β-Al2TiO5 [Cmcm], -0.75% biaxial strain in the (100) plane
functional: HSE06+BSE
Eb (lowest direct exciton): 1.115 eV
E_opt (first bright exciton): 3.919 eV
refractive index n at 589 nm with electron-hole interaction: 2.049
measured: unstrained Al2TiO5 (Cmcm): refractive index = 2.06 (at 589 nm, greatest principal value)

NbSiAs [P4/nmm]
functional: DFT-r2SCAN
remark: doubtful
electrical resistivity at 300 K: 41.6 micro-ohm cm
measured: resistivity = 410 μΩ cm (300 K)

BaPdSn2 [R-3m]
functional: MACE-MPA-0 (machine-learned potential)
bulk modulus B0: 41 GPa

W3Si4 [I4/mmm]
functional: WC
formation enthalpy: -0.36 eV/atom

LuSb2O4Cl [P4/mmm]
functional: r²SCAN+D3(BJ)
reciprocal of the direction-averaged inverse hole effective mass: 0.780 mₑ

YMnSi [P4/nmm]
functional: PBEsol+DMFT
largest long-lived d-shell local moment in the paramagnetic state: 2.288 μ_B
max. instantaneous d moment: 2.837 μ_B

AlW3 [P4/mmm]
functional: OFR2
near-Fermi-level density of states (DOS, window half-width ≈ 0.2 eV): 0.789 states/eV per atom
mean Fermi speed: 4.731 10⁵ m/s

PtB [P63/mmc]
functional: rev-vdW-DF2
formation enthalpy: 0.09 eV/atom

CsBe4P3 [P4/mmm], ε_[100] = +2%, uniaxial
functional: DFT-r2SCAN
E(ε) − E(0): 3.081 meV atom⁻¹
uniaxial stress (+ tensile, − compressive): 2.836 GPa

LiTlCl2 [Cmcm], with the lattice vectors of LiTlBr2
functional: r²SCAN+rVV10+SOC
computed VBM–CBM gap: 3.52 eV

Ti2AlAg [P4/mmm]
functional: AM05
softest optical mode frequency at q = 0 (negative if unstable): 161.4 1/cm

Pd3TeSe5 [R3]
functional: rev-vdW-DF2
near-Fermi-level density of states (DOS, window half-width ≈ 0.2 eV): 0.436 states/eV per atom

Zr4CuPd3Al4 [P2/m]
functional: SevenNet-l3i5 (machine-learned potential)
vt (polycrystal): 2.744 km/s
elastic Debye temperature θD: 354.7 K

NaLa2TaO6 [R3]
functional: DFT-PBEsol
static k value: 20.0

BaMg2P2O8 [P-3], with the lattice vectors of SrMg2P2O8
functional: DD-r²SCANH
computed VBM–CBM gap: 9.16 eV

ZrTiZnIn [P4mm]
functional: r²SCAN-L
near-Fermi-level density of states (DOS, window half-width ≈ 0.2 eV): 0.990 states/eV per atom
mean Fermi speed: 2.358 10⁵ m/s

CaSn5Te6 [C2/m]
functional: DFT-PBEsol
conduction-band effective mass: 0.12 mₑ

Sr2RuGa [R3m]
functional: SevenNet-l3i5 (machine-learned potential)
formation enthalpy: -0.30 eV/atom

Cd3HgS2Se2 [R3m], +2% biaxial strain parallel to (10-10)
functional: DFT-HSE06
computed direct gap Eg,dir: 0.983 eV
E(ε) − E(0): 5.285 meV atom⁻¹
mean in-plane stress (negative in compression): 1.548 GPa

Ti3IrPdIn3 [P-6]
functional: DFT-PBEsol
volume per atom: 17.5 Å3/atom

LaAsO4 [I41/amd]
functional: DFT-r2SCAN
computed VBM–CBM gap: 4.76 eV

CuAg3In2 [P2/m]
functional: r²SCAN+rVV10
volume per atom: 17.6 Å3/atom

MgCr2SnO6 [R3]
functional: MACE-MPA-0 (machine-learned potential)
polycrystalline shear modulus in the Voigt-Reuss-Hill approximation: 86.68 GPa
Young's modulus E in the Hill approximation: 224.5 GPa
c11: 304.7 GPa
c12: 138.7 GPa
c13: 122.5 GPa
c33: 271.9 GPa

TiHf2CN2 [I4mm]
functional: PET-OMAD-S (machine-learned potential)
polycrystalline shear modulus in the Voigt-Reuss-Hill approximation: 166.0 GPa
Young's modulus E in the Hill approximation: 406.7 GPa
c11: 458.6 GPa
c12: 181.3 GPa
c13: 96.60 GPa
c33: 554.0 GPa

YInGaAlAs4 [Pm]
functional: DFT-PBEsol
computed VBM–CBM gap: 0.42 eV

MnHgCl2 [C2/m], (010) plane strained biaxially by +2.4%, remaining dimensions unchanged
functional: TASK
largest on-site spin moment: 4.609 μ_B

NiSi2 [Fm-3m], +6.75% shear deformation between [110] and [001]
functional: GFN1-xTB (tight binding)
remark: without LO-TO splitting
highest Γ-point phonon frequency: 226 1/cm

NbCrMo [Imma]
functional: DFT-PBEsol
formation enthalpy: 0.06 eV/atom

Sr2ZrPdO6 [Fm-3m]
functional: r²SCAN+D3(BJ)
max. Γ phonon freq. (computed cell): 836.5 1/cm

BaV2PdO8 [P-3], (11-20) plane strained biaxially by +2%, remaining dimensions unchanged
functional: DFT-HSE06
computed VBM–CBM gap: 3.32 eV

RbNaZnO2 [I4mm]
functional: GW (G₀W₀@HSE06)
computed VBM–CBM gap: 4.25 eV

Ba2Zn3CdO6 [C2]
functional: DFT-r2SCAN
average high-frequency dielectric constant: 4.480
direction-averaged n(0): 2.117